{"formula": "Pb2CdPtO6", "sg": "Cmmm", "xc": "r²SCAN", "density of states at the Fermi level [per eV per atom]": 0.12}
{"formula": "tetragonal CoPdPt2", "sg": "P4/mmm", "xc": "r²SCAN", "remark": "metallic, and in good metals electrons carry most of the heat", "Pugh's ductility index (B/G)": 2.51, "longitudinal elastic wave velocity (v_l) [km/s]": 4.63, "shear-wave speed c_s [km/s]": 2.36, "v_m [km/s]": 2.65, "θ_D [K]": 325, "κ_min [W/m·K]": 0.89}
{"formula": "monoclinic RbK2InI4", "sg": "P2/m", "xc": "r2SCAN+rVV10 shifted to the HSE06 gap", "principal refractive index at 589 nm (axis close to the bc-plane normal)": 1.97, "b-axis refractive index at 589 nm": 1.98, "refractive index at 589 nm at 6° to the c axis": 1.99}
{"formula": "Ta2VRh", "sg": "P4/mmm", "xc": "r²SCAN", "density of states at the Fermi level [per eV per atom]": 0.78}
{"formula": "Cu2TiTe3", "sg": "C2/m", "xc": "HSE06+SOC", "electron effective mass m* [mₑ]": 0.88}
{"formula": "tetragonal Pt3Ag", "sg": "P4/mmm", "xc": "r²SCAN", "CIE L*": 87, "CIE a*": 0.00, "yellowness (b*)": 5, "chroma (C*_ab)": 5}
{"formula": "Ba3Sr3Sb4As2", "sg": "P-62m", "xc": "r2SCAN+rVV10", "per-atom electron population of the occupied Ba(5p) states": 6.0, "Ba 5p-band center vs. VBM (occupied states) [eV]": -13.33, "per-atom electron population of the occupied Sb(5s) states": 1.8, "Sb 5s-band center vs. VBM (occupied states) [eV]": -8.51, "per-atom electron population of the occupied Sb(5p) states": 4.5, "Sb 5p-band center vs. VBM (occupied states) [eV]": -1.61}
{"formula": "CaTi2O4", "sg": "Pnma", "xc": "r2SCAN+U", "average volume of calcium atoms by Bader partitioning [Å³]": 10.9, "average volume of titanium atoms by Bader partitioning [Å³]": 8.2, "average volume of oxygen atoms by Bader partitioning [Å³]": 12.6}
{"formula": "monoclinic RbMnSnBr5", "sg": "C2/c", "xc": "r2SCAN+U+rVV10", "shortest Mn–Br bond length [Å]": 2.51, "shortest Sn–Br bond length [Å]": 2.85, "shortest Rb–Br bond length [Å]": 3.34}
{"formula": "orthorhombic VCoB3", "sg": "Cmcm", "xc": "r²SCAN", "interband part of Im ε(ω) at a photon energy of 0.5 eV": 45, "interband part of Im ε(ω) at a photon energy of 0.75 eV": 46, "interband part of Im ε(ω) at a photon energy of 1 eV": 33, "interband part of Im ε(ω) at a photon energy of 1.25 eV": 29, "interband part of Im ε(ω) at a photon energy of 1.5 eV": 33, "interband part of Im ε(ω) at a photon energy of 2 eV": 24}
{"formula": "trigonal Sr3Al2ZrO8", "sg": "P-3m1", "xc": "r²SCAN", "electron effective mass m* [mₑ]": 0.61}
{"formula": "monoclinic KNiTc2O8", "sg": "C2/m", "xc": "r2SCAN+U", "computed band gap E_g [eV]": 0.00}
{"formula": "BiIn2IrO8", "sg": "Cmmm", "xc": "r²SCAN", "shear modulus of elasticity [GPa]": 72.8, "Young modulus [GPa]": 192, "Poisson's ratio": 0.31, "mass density [g cm⁻³]": 8.28, "bulk modulus (K) [GPa]": 165, "universal anisotropy index A^U": 2.5}
{"formula": "monoclinic Ir2Ga9", "sg": "Pc", "xc": "r²SCAN", "absorption cross section per unit volume of a small sphere in water from 400 to 700 nm [μm²/μm³]": 8.4, "absorption cross section per unit volume of a small sphere in water from 700 to 1350 nm [μm²/μm³]": 3.4}
{"formula": "monoclinic Li3PaSe4", "sg": "P2/c", "xc": "r²SCAN", "electron effective mass m* [mₑ]": 23.00}
{"formula": "monoclinic Tl3Tm2ScS6", "sg": "C2/m", "xc": "r²SCAN", "electron effective mass along a direction 9° from the reciprocal axis c* [mₑ]": 0.77, "electron effective mass along a direction 9° from [100] [mₑ]": 0.91, "electron effective mass m_e* along the b direction [mₑ]": 0.98}
{"formula": "triclinic C2H10F4MoN2O2", "sg": "P-1", "xc": "r2SCAN+U+rVV10", "cell volume per atom [A^3/atom]": 8.7, "observed": "volume 9.15 Å³/atom (100 K, diffraction)"}
{"formula": "cubic Sc2CoRu", "sg": "Fm-3m", "xc": "r²SCAN", "wavelength of the reflectance dip [nm]": 400, "reflectance R(λ_dip) [%]": 40}
{"formula": "tetragonal Ba2Zn4In3Ge", "sg": "P-4m2", "xc": "r²SCAN", "wavelength of the reflectance dip [nm]": 490, "reflectance R(λ_dip) [%]": 52}
{"formula": "monoclinic C12H12Cl2CuN8O8", "sg": "C2/m", "xc": "r2SCAN+rVV10 shifted to the HSE06 gap", "index of refraction along a at a wavelength of 589 nm": 1.54, "RI (λ = 589 nm, ⊥ ab plane)": 1.80, "b-axis refractive index at 589 nm": 1.91}
{"formula": "YAg4Al2", "sg": "I4/mmm", "xc": "r²SCAN", "average QTAIM charge of Y [e]": 1.73, "average QTAIM charge of Ag [e]": -0.83, "average QTAIM charge of Al [e]": 0.79}
{"formula": "CoCr3Te8", "sg": "C2/m", "xc": "r2SCAN+rVV10", "cell volume per atom [A^3/atom]": 25.2}
{"formula": "orthorhombic PdCu5Zn2", "sg": "Pbam", "xc": "r²SCAN", "per-atom electron population of the occupied Pd(4d) states": 9.5, "palladium 4d band centre (filled states only, Fermi level at zero) [eV]": -3.41, "per-atom electron population of the occupied Cu(3d) states": 9.8, "copper 3d band centre (filled states only, Fermi level at zero) [eV]": -3.12, "per-atom electron population of the occupied Zn(3d) states": 10, "zinc 3d band centre (filled states only, Fermi level at zero) [eV]": -7.63}
{"formula": "rhombohedral RbNa(BF4)2", "sg": "R-3m", "xc": "HSE", "computed band gap E_g [eV]": 10.54}
{"formula": "K2ZrSe2S", "sg": "C2/c", "xc": "r2SCAN+rVV10 shifted to the HSE06 gap", "refractive index extrapolated to infinite wavelength": 2.20, "electronic dielectric constant": 4.84, "index of refraction n for 589 nm light": 2.44, "long-wavelength refractive-index anisotropy": 0.204, "Δn at 589 nm": 0.493, "absorption threshold for vertical transitions at α = 1 μm⁻¹ [eV]": 2.46}
{"formula": "tetragonal FeV2O4", "sg": "I41/a", "xc": "GW (G0W0 from HSE06)", "computed minimum direct band gap [eV]": 2.27, "computed band-gap energy (incl. SOC) [eV]": 2.21, "energy separation between the spin-up and spin-down valence band maxima [eV]": 2.06, "CBM splitting between the two spin channels [eV]": 0.25, "quasiparticle renormalization factor Z at the VBM": 0.72, "quasiparticle weight at the conduction band minimum": 0.73}
{"formula": "orthorhombic La3Rh2Ge7", "sg": "Cmmm", "xc": "r²SCAN", "average volume of lanthanum atoms by Bader partitioning [Å³]": 21.6, "average volume of rhodium atoms by Bader partitioning [Å³]": 20.2, "average volume of germanium atoms by Bader partitioning [Å³]": 21.1}
{"formula": "monoclinic PdAu2Sn2Sb2", "sg": "C2/m", "xc": "r²SCAN", "electric field gradient V_zz at Sb [×10²¹ V/m²]": 9.30, "EFG asymmetry parameter η at the Sb site": 0.11, "size of the Sb NMR quadrupolar coupling C_Q [MHz]": 122, "highest pure quadrupole resonance frequency of antimony [MHz]": 36.5}
{"formula": "orthorhombic LaZr2", "sg": "Cmcm", "xc": "r²SCAN", "lanthanum 5d density of states at the Fermi energy per eV per lanthanum atom": 0.60, "lanthanum 4f density of states at the Fermi energy per eV per lanthanum atom": 0.090, "zirconium 4d density of states at the Fermi energy per eV per zirconium atom": 0.51}
{"formula": "tetragonal SrSbS2F", "sg": "P4/nmm", "xc": "r2SCAN+rVV10 shifted to the HSE06 gap", "refractive index extrapolated to infinite wavelength": 4.58, "electronic dielectric constant": 21.0, "long-wavelength refractive-index anisotropy": 2.845, "Δn at 589 nm": 0.701, "absorption threshold for vertical transitions at α = 1 μm⁻¹ [eV]": 0.47, "computed absorption onset relative to the band gap [eV]": 0.00}
{"formula": "monoclinic RbCuCrCl6", "sg": "C2", "xc": "HSE", "computed minimum direct band gap [eV]": 2.88}
{"formula": "tetragonal TiMo2", "sg": "I4/mmm", "xc": "r²SCAN", "interband part of Im ε(ω) at a photon energy of 3 eV": 21, "interband part of Im ε(ω) at a photon energy of 5 eV": 15}